Calculated properties

ordered In0.5Ga0.5S0.5Se0.5 (space group R3m), 2D slab, thickness of 3 layers | PBE0@PBE (remark: doubtful) | electron affinity: 3.48 eV
tantalum(V) oxide (space group Pmmn) | revPBE | calculated smallest direct gap: 2.930 eV; vs measured: Ta2O5 (Amm2): band gap 4.0 eV (powder, diffuse reflectance)
NbSTe (space group R3m) | PBE+D3(BJ) | lattice constant a: 3.456 Å | lattice constant c: 19.17 Å | density: 6.345 g/cm³ | mean distance to the nearest neighbour: 2.576 Å | mean spacing of the layers: 6.391 Å
HgZnBiBr (11-20) (space group P3m1), film thickness 9.4 Å | PBE | electron affinity: 4.17 eV
ordered Cs0.5Li0.5Br0.75Cl0.25 (space group P4mm) | PET-OMat-S (machine-learned potential) | bulk modulus: 14 GPa
ordered LuSi2Ta0.5Nb0.5O8 (space group P-4m2), V_Si^0 (site 1 of 3), supercell of 24 atoms | PBE (remark: doubtful) | largest spin moment on one atom: 0.828 μB
NiAs-type ferrous selenide (11-20), film thickness 7.7 Å | MACE-MPA-0 (machine-learned potential) | surface energy: 0.19 J/m²
Ni2B (space group I4/mcm), neutral Ni vacancy, 24-atom cell | PBE | mean outward shift of the defect site's first shell of neighbours: -0.031 Å | largest shift of a host atom: 0.138 Å
PtNiAl3, thin film exposing the (11-20) face, slab thickness of about 8 Å | PBEsol | work function: 4.75 eV
Sc3RuC4 (space group Immm) | PET-OMat-S (machine-learned potential) | formation energy: -0.51 eV per atom
WTiO4 (space group Pmn21) | MACE-MPA-0 (machine-learned potential) (remark: doubtful: it relaxed to a cell whose proportions differ from the given one's by over 8%) | lowest optical phonon at the zone centre (negative if imaginary): -167.5 cm⁻¹
ZrMoS4 (space group Pmmn), 2D slab, 1 ML | LDA | work function: 6.36 eV
TiSnSe (11-20) (space group P3m1), film thickness 8.4 Å | PBEsol | mean distance to the nearest neighbour: 2.564 Å | distance between the film's outermost nuclei: 7.890 Å | shortest distance between two atoms: 2.407 Å
ordered Hf0.5Zr0.25Ti0.25N (space group Pmm2), V_Hf^0 (site 1 of 2), 32-atom supercell, referenced to the pure elements | PET-OMat-S (machine-learned potential) | formation energy: 2.48 eV
B20 nickel monosilicide (0 0 1) (space group P213), film thickness 8.9 Å | PBE (remark: doubtful: it includes the strain energy of another functional's geometry) | surface energy: 0.72 J/m²
bismuth(I) iodide (space group P-1), S_I (site 4 of 4), 1 out of 16 | PBE+D3(BJ) | lattice constant a: 4.367 Å | lattice constant b: 7.382 Å | lattice constant c: 19.85 Å | mean distance from the doped site to its 2 nearest neighbours: 2.635 Å | change in volume per atom: -2.432 %
ferroelectric lithium metaniobate (11-20), film thickness 7.7 Å | PBE | electron affinity: 4.36 eV; vs measured: LiNbO3 (R3c): electron affinity 1.5 eV
In2GaAs3 (space group P3m1), V_Ga^0, supercell of 24 atoms | PBE | mean outward shift of the defect site's first shell of neighbours: -0.196 Å | largest shift of a host atom: 0.482 Å
YPb2VO6 (0 1 0) (space group Amm2), film thickness 12.4 Å | PBEsol | ionization energy: 6.16 eV
W3MoSe4TeS3 (space group Pm) | PBEsol (remark: doubtful) | electron effective mass: 0.62 electron masses
zinc-blende Sn0.5Si0.5 | SevenNet-0 (machine-learned potential) | highest zone-centre vibration of the computed cell: 348.1 cm⁻¹ | energy of mixing from Si and Sn in the Fd-3m structure: 165.3 meV/atom
WHfTiVO8 (space group P2) | TPSS (remark: doubtful: it includes the strain energy of another functional's geometry) | formation energy: -2.65 eV per atom
FeNiSi2 (0 1 0) (space group Pmn21), film thickness 15.9 Å | PBEsol (remark: doubtful) | mean distance to the nearest neighbour: 2.271 Å | distance between the film's outermost nuclei: 15.11 Å | shortest distance between two atoms: 2.251 Å
Ti3VO8 (space group C2/m) | HSE06+D3(BJ)-ATM | magnetic moment: 0.08 μB per atom